Computed values

compound & symmetry & method & calculated band gap [eV] & experiment \\
\hline
β-tricadmium tellurate & - & r²SCAN & 1.39 & - \\
CaGd₂ThS₆ & Pmn2₁ & HSE & 1.32 & - \\
Ga2S3 & Cmc21 & DD-r2SCANH with spin-orbit coupling & 4.33 & Ga2S3 (monoclinic, Cc): band gap 3.05 eV (single crystal, 300 K, thermoreflectance) \\
Tl₃InZr₂O₁₀ & P2₁/m & HSE & 1.88 & - \\